{"formula": "rhombohedral Pd2 Sm1 Y2", "sg": "R-3, No. 148", "xc": "r2SCAN meta-GGA", "remark": "4f moments left out", "net magnetic moment μ [μ_B/atom]": 0.00}
{"formula": "orthorhombic Ba1 Mg1 Si2 Sr1", "sg": "Amm2, No. 38", "xc": "r2SCAN meta-GGA", "net magnetic moment μ [μ_B/atom]": 0.00}
{"formula": "tetragonal Ca1 H4 Pt1", "sg": "I4/mcm, No. 140", "xc": "r2SCAN meta-GGA", "net magnetic moment μ [μ_B/atom]": 0.00}
{"formula": "cubic Au1 Li2 Sn1", "sg": "F-43m, No. 216", "xc": "r2SCAN meta-GGA", "net magnetic moment μ [μ_B/atom]": 0.00}
{"formula": "tetragonal Ac1 N1 Pd1", "sg": "P42/mmc, No. 131", "xc": "r2SCAN meta-GGA", "net magnetic moment μ [μ_B/atom]": 0.00}
{"formula": "cubic rubidium fluoroborate", "sg": "F-43m, No. 216", "xc": "r2SCAN meta-GGA", "net magnetic moment μ [μ_B/atom]": 0.00}
{"formula": "tetragonal Cd2 Mo2 Re6 Ti9", "sg": "I4/mmm, No. 139", "xc": "r²SCAN+rVV10", "net magnetic moment μ [μ_B/atom]": 0.00}
{"formula": "MgGaAlO4", "sg": "Imma", "xc": "r2SCAN meta-GGA", "net magnetic moment μ [μ_B/atom]": 0.00}
{"formula": "tetragonal strontium thioaluminate", "sg": "P4/nbm, No. 125", "xc": "r2SCAN meta-GGA", "net magnetic moment μ [μ_B/atom]": 0.00}
{"formula": "monoclinic N5 Sc2 Ti2 Zr1", "sg": "C2/m, No. 12", "xc": "r2SCAN meta-GGA", "net magnetic moment μ [μ_B/atom]": 0.00}
{"formula": "hexagonal F6 Pb1 Th1", "sg": "P-6m2, No. 187", "xc": "r2SCAN meta-GGA", "net magnetic moment μ [μ_B/atom]": 0.00}
{"formula": "trigonal Ba5 Ca1 O6", "sg": "P-3m1, No. 164", "xc": "r2SCAN meta-GGA", "net magnetic moment μ [μ_B/atom]": 0.00}
{"formula": "tetragonal magnesium antimonate", "sg": "P42/mnm, No. 136", "xc": "r²SCAN+rVV10", "net magnetic moment μ [μ_B/atom]": 0.00}
{"formula": "tetragonal Sb2 Sr1 Zn1", "sg": "P4/nmm, No. 129", "xc": "r²SCAN+rVV10", "net magnetic moment μ [μ_B/atom]": 0.00}
{"formula": "cubic As1 Pd1 Se1", "sg": "P213, No. 198", "xc": "r2SCAN meta-GGA", "net magnetic moment μ [μ_B/atom]": 0.00}
{"formula": "cubic F1 O1 Rh1", "sg": "P213, No. 198", "xc": "r2SCAN meta-GGA", "net magnetic moment μ [μ_B/atom]": 0.00}
{"formula": "rhombohedral C2 Hg4 Ti3", "sg": "R-3m, No. 166", "xc": "r2SCAN meta-GGA", "net magnetic moment μ [μ_B/atom]": 0.00}
{"formula": "monoclinic sodium monosilicide", "sg": "C2/c, No. 15", "xc": "r2SCAN meta-GGA", "net magnetic moment μ [μ_B/atom]": 0.00}
{"formula": "TbPd2P2", "sg": "I4/mmm", "xc": "DFT (PBE)", "remark": "4f moments left out", "net magnetic moment μ [μ_B/atom]": 0.00, "observed": "saturation moment per atom = 1.8 μB (single crystal, in a saturating field, 2 K, extraction magnetometry)"}
{"formula": "hexagonal P1 Pt1 Tb1", "sg": "P-6m2, No. 187", "xc": "r2SCAN meta-GGA", "remark": "4f moments left out", "net magnetic moment μ [μ_B/atom]": 0.00}
{"formula": "monoclinic Co1 H4 Th1", "sg": "P21/m, No. 11", "xc": "r²SCAN+rVV10", "net magnetic moment μ [μ_B/atom]": 0.00}
{"formula": "monoclinic F7 Sr1 Ta1", "sg": "P21, No. 4", "xc": "r2SCAN meta-GGA", "net magnetic moment μ [μ_B/atom]": 0.00}
{"formula": "monoclinic Cl1 Hf2 I1 N2", "sg": "P21/m, No. 11", "xc": "r²SCAN+D4", "net magnetic moment μ [μ_B/atom]": 0.00}
{"formula": "tetragonal As3 Ga1 In2", "sg": "I-4m2, No. 119", "xc": "HSE06+D3", "net magnetic moment μ [μ_B/atom]": 0.00}